First-principles data

Compound & Space group & System & experimental value & Theory & Remark & Result \\
\hline
NaHCl$_{2}$ & Pnnm, orthorhombic & - & - & GW (G₀W₀@r2SCAN) & - & theoretical bandgap 8.76 eV \\
Ta2W3V4 & P-3m1 & - & - & PBEsol & - & K$_{0}$ 238 GPa \\
Mg$_{2}$ZrN$_{2}$ & P-3m1, trigonal & -2% uniaxial strain along [0001] & - & PBEsol & - & volume per atom 13.3 Å3/atom \\
silicon carbide & P-6m2, hexagonal & - & SiC (4H, P63mc): band gap 3.27 eV (298 K) & r2SCAN+rVV10 & - & theoretical bandgap 2.08 eV \\
NaAgYInI$_{6}$ & R3, rhombohedral & +2% biaxial strain in the (0001) plane, other dimensions held & - & HSE06 & without LO-TO splitting & highest-frequency Γ mode without LO–TO splitting 152 cm-1 \\
Hg$_{2}$Cd$_{3}$S$_{2}$Te$_{3}$ & Imm2, orthorhombic & - & - & r2SCAN+SOC & - & formation energy per atom -0.47 eV per atom \\
TiSnTe$_{2}$Se$_{2}$ & C2, monoclinic & - & - & HSE06 & - & theoretical bandgap 0.74 eV \\
LaRu$_{2}$GeP & I4mm, tetragonal & on the lattice of SrRu2GeP & - & PBEsol & - & room-temperature resistivity 28.1 μΩ·cm \\
SrMgPtGe2 & I-4m2 & +2.25% biaxial strain in the (001) plane, other dimensions held & - & PET-MAD-S 1.6 (machine-learned potential) & - & lowest optical phonon frequency at Γ (imaginary shown as negative) 51.04 cm-1 \\
Sc4Au4CuAg3 & I4mm & - & - & r²SCAN & - & electronic density of states near the Fermi level (within about 0.4 eV) 0.349 states/eV per atom; largest normal-mode wavenumber at the simulation cell's Brillouin-zone center 241.7 cm-1; excess enthalpy over a mechanical mixture of P4/mmm ScAuAg and P4/mmm ScAuCu 8.302 meV atom⁻¹ \\
Be$_{2}$Ge$_{2}$P$_{3}$As & C2, monoclinic & - & - & PBEsol & - & m$_{e}$* 0.33 m_0 \\
CaInGe & C2/m, monoclinic & - & - & optB86b-vdW & doubtful: it includes the strain energy of another functional's geometry & formation energy per atom -0.49 eV per atom \\
Al$_{4}$PBiSb$_{2}$ & P-4m2, tetragonal & - & - & PBEsol & - & volume per atom 27.3 Å3/atom \\
Li$_{2}$TlAsO$_{4}$ & I-42m, tetragonal & - & - & LDA & - & theoretical bandgap 2.68 eV \\
V$_{2}$CAl & R-3m, rhombohedral & - & V2CAl (P63/mmc): formation enthalpy -188 kJ/mol (give or take 0.037, at 298 K, from a reaction's equilibrium temperature) & optB86b-vdW & - & formation energy per atom -0.48 eV per atom \\
PtF$_{2}$Br$_{2}$ & Cmmm, orthorhombic & - & - & HSE06+D3(BJ) & - & m$_{e}$* 0.62 m_0 \\
Cs$_{2}$SbO$_{3}$F & I4mm, tetragonal & - & - & r2SCAN+D3(BJ) & - & hole conductivity effective mass (directional harmonic mean) 1.472 m_0 \\
BaYAgSe$_{3}$ & Cmcm, orthorhombic & - & - & HSE06 & - & theoretical minimum direct band gap 2.392 eV \\
BaSr$_{3}$Mg$_{2}$As$_{4}$ & Cm, monoclinic & - & - & r²SCAN & - & D$_{calc}$ 4.157 g cm⁻³; mean nearest-neighbour (NN) spacing 2.869 Å; unit-cell edge length a 16.71 Å; cell length b 4.467 Å; cell length c 8.011 Å; β (conventional cell) 90.73 degrees \\
Ga5P3As2 & I-4m2 & - & GaP0.6As0.4 (alloy, F-43m): smallest direct gap 2.16 eV (polycrystal, 1e+17 carriers per cm³, 300 K, electroreflectance) & PBEsol+D3(BJ) & - & theoretical minimum direct band gap 1.296 eV \\
SrCaOTe & P63mc & - & - & HSE06 & - & formation energy per atom -2.12 eV per atom \\
InAlGaP$_{3}$ & Cc, monoclinic & - & - & HSE06 & - & theoretical bandgap 2.30 eV \\
Cu$_{3}$In$_{2}$Ge & P6/mmm, hexagonal & on the lattice of Ni3In2Ge & - & LDA & - & electronic density of states near the Fermi level (within about 0.2 eV) 0.362 states/eV per atom \\
KLaSnF$_{6}$ & P3, trigonal & - & - & HSE06 & - & theoretical bandgap 5.37 eV \\